Computed values

compound & symmetry & method & remark & result & expt. \\
\hline
monoclinic Co$_4$CuGa$_{11}$ & P2/m, no. 10 & r2SCAN & metallic, and in good metals electrons carry most of the heat & bulk/shear modulus ratio 1.73; longitudinal elastic wave velocity (v$_l$) 5.22 km s⁻¹; S-wave velocity V$_S$ 2.98 km s⁻¹; Debye sound velocity v$_D$ 3.31 km s⁻¹; Debye characteristic temperature 399 K; minimum lattice thermal conductivity κ$_{min}$ 1.0 W/m-K & - \\
monoclinic Ca$_2$B$_6$O$_{11}$ & P2$_1$/c, no. 14 & r2SCAN & - & bulk elastic modulus 99 GPa & - \\
Y2GaAlC & P4/mmm & r2SCAN & - & ⟨q$_{Bader}$⟩(Y) 1.62 e; ⟨q$_{Bader}$⟩(Ga) -1.74 e; ⟨q$_{Bader}$⟩(Al) 1.40 e; ⟨q$_{Bader}$⟩(C) -2.89 e & - \\
orthorhombic Y$_6$InAl$_2$ & Immm, no. 71 & r2SCAN & - & cell volume per atom 28.5 Å³ per atom & - \\
cubic K$_2$NaMoF$_6$ & Fm$\bar{3}$m, no. 225 & r2SCAN+U & - & effective mass of electrons 0.56 m_0 & - \\
monoclinic Cu$_2$ZrSe$_3$ & P2$_1$/m, no. 11 & r2SCAN+rVV10 & - & bulk elastic modulus 33 GPa & - \\
Co4B6O13 & I-43m & r2SCAN+U & - & ⟨q$_{Bader}$⟩(Co) 1.39 e; ⟨q$_{Bader}$⟩(B) 2.44 e; ⟨q$_{Bader}$⟩(O) -1.56 e & - \\
monoclinic AgCuOS & P2$_1$/m, no. 11 & r2SCAN & - & ⟨q$_{Bader}$⟩(Ag) 0.55 e; ⟨q$_{Bader}$⟩(Cu) 1.16 e; ⟨q$_{Bader}$⟩(O) -1.04 e; ⟨q$_{Bader}$⟩(S) -0.67 e & - \\
ZrPt & Pm-3m & r2SCAN & - & ε$_1$ at 633 nm -12; dielectric loss factor ε″ at 633 nm wavelength 9.5 & - \\
2H-WS2 & P63/mmc & r2SCAN+rVV10 shifted to the HSE06 gap & - & refractive index at 589 nm (E ⊥ c) 4.22; refractive index along the c axis at 589 nm 2.94 & refractive index 3.75 (at 1550 nm, in the basal plane, spectroscopic ellipsometry), refractive index 2.44 (layered, uniaxial, at 1550 nm, along c, spectroscopic ellipsometry) \\
orthorhombic ScPuS$_3$ & Pnma, no. 62 & r2SCAN & - & Bader volume averaged over Sc sites 9.9 Å³; Bader volume averaged over Pu sites 20.3 Å³; Bader volume averaged over S sites 26.5 Å³ & - \\
triclinic C$_9$H$_{11}$N$_3$O$_2$ & P$\bar{1}$, no. 2 & HSE06 & - & calculated E$_g$ 4.50 eV & - \\
trigonal AgRhIrO$_6$ & P$\bar{3}$1c, no. 163 & r2SCAN & - & number of 2p electrons per oxygen atom in filled states 4.8; E$_F$-referenced center of mass of the occupied O 2p partial DOS -4.08 eV & - \\
LaNi3PtB & P6/mmm & r2SCAN & - & ε″ (interband, 0.5 eV) 48; ε″ (interband, 0.75 eV) 39; ε″ (interband, 1 eV) 42; ε″ (interband, 1.25 eV) 33; ε″ (interband, 1.5 eV) 23; ε″ (interband, 2 eV) 28 & - \\
monoclinic BaAgScSe$_3$ & P2$_1$/m, no. 11 & r2SCAN+rVV10 & - & electric field gradient V$_{zz}$ at Sc -1.46 ×10²¹ V/m²; EFG asymmetry parameter η at the Sc site 0.77; magnitude of C$_Q$(Sc) 7.79 MHz; highest NQR transition frequency for Sc 1.56 MHz & - \\
orthorhombic CuTiS$_3$ & Pnma, no. 62 & r2SCAN & - & E$_{form}$ -0.94 eV/atom & - \\
MnVO4·H2O & C2/c & r2SCAN+U & - & Bader volume averaged over Mn sites 8.2 Å³; Bader volume averaged over V sites 7.5 Å³; Bader volume averaged over O sites 16.2 Å³; Bader volume averaged over H sites 1.8 Å³ & - \\
rhombohedral BaMgPtAl & R3m, no. 160 & r2SCAN & - & density of electronic states at ε$_F$ 0.49 per eV per atom & - \\
rhombohedral ErPuI$_6$ & R$\bar{3}$, no. 148 & r2SCAN+rVV10 & - & nearest-neighbour Er–I distance 2.99 Å; nearest-neighbour Pu–I distance 3.10 Å & - \\
monoclinic RbGeP & Cm, no. 8 & r2SCAN+rVV10 & - & electron DOS effective mass 0.96 m_0; effective density of states in the conduction band at 300 K 2.4e+19 per cm³; energy separation to the next conduction band 0.45 eV; m$_h$* 4.6 m_0; valence-band density-of-states effective mass 7.8 m_0; valence-band effective DOS at 300 K 5.4e+20 per cm³ & - \\
orthorhombic CaTi$_4$N$_6$ & Cmcm, no. 63 & r2SCAN & - & shear modulus of elasticity 137 GPa; E 338 GPa; ν 0.24; volumetric mass density 4.49 g/cm³; bulk modulus (K) 211 GPa; A$_U$ 0.22 & - \\
monoclinic GeCl$_2$ & C2/c, no. 15 & r2SCAN+rVV10 & - & energy above the ground-state hull 46 meV atom⁻¹; atomisation energy per atom 3.14 eV/atom; volumetric mass density 3.02 g/cm³ & - \\
tetragonal Ta$_5$Mo$_4$Co & P4/mmm, no. 123 & r2SCAN & - & ε″ (interband, 0.5 eV) 117; ε″ (interband, 0.75 eV) 50; ε″ (interband, 1 eV) 46; ε″ (interband, 1.25 eV) 32; ε″ (interband, 1.5 eV) 24; ε″ (interband, 2 eV) 20 & - \\
tetragonal MgZr$_2$Cu$_2$ & P4/mbm, no. 127 & r2SCAN & - & Bader volume averaged over Mg sites 7.5 Å³; Bader volume averaged over Zr sites 17.7 Å³; Bader volume averaged over Cu sites 23.6 Å³ & - \\
monoclinic Be$_2$FeF$_6$ & C2/c, no. 15 & r2SCAN+U & - & number of 3d electrons per iron atom in filled states 6.1; centroid of the occupied Fe 3d PDOS (E$_{VBM}$ = 0) -3.34 eV; number of 2p electrons per fluorine atom in filled states 5.6; centroid of the occupied F 2p PDOS (E$_{VBM}$ = 0) -5.50 eV & - \\
cubic CuCoCr$_4$S$_8$ & F$\bar{4}$3m, no. 216 & HSE06 & - & calculated E$_g$ 0.00 eV & - \\
monoclinic Ca$_5$Au$_2$Sb$_5$ & C2/m, no. 12 & r2SCAN+rVV10 & - & density of electronic states at ε$_F$ 0.31 per eV per atom & - \\
monoclinic Ta$_6$Nb$_3$Pt & P2$_1$/m, no. 11 & r2SCAN & - & ⟨q$_{Bader}$⟩(Ta) 0.22 e; ⟨q$_{Bader}$⟩(Nb) 0.16 e; ⟨q$_{Bader}$⟩(Pt) -1.82 e & - \\
monoclinic Zn$_3$Ta$_2$O$_8$ & C2/c, no. 15 & r2SCAN shifted to the HSE06 gap & - & refractive index n (λ → ∞) 1.98; optical dielectric constant 3.94; real refractive index (589 nm) 2.02; zero-frequency electronic birefringence Δn(0) 0.028; optical birefringence at 589 nm 0.029; ν$_d$ 36 & - \\
V12GaAl3 & Pmmm & r2SCAN & - & shortest V–V bond length 2.38 Å; nearest-neighbour V–Al distance 2.67 Å; nearest-neighbour V–Ga distance 2.68 Å & - \\
hexagonal CaAgBi & P6$_3$mc, no. 186 & HSE06 & - & calculated E$_g$ 0.13 eV & - \\
AcCuGa6 & P4/mmm & r2SCAN & - & ε″ (interband, 3 eV) 22; ε″ (interband, 5 eV) 6.0 & - \\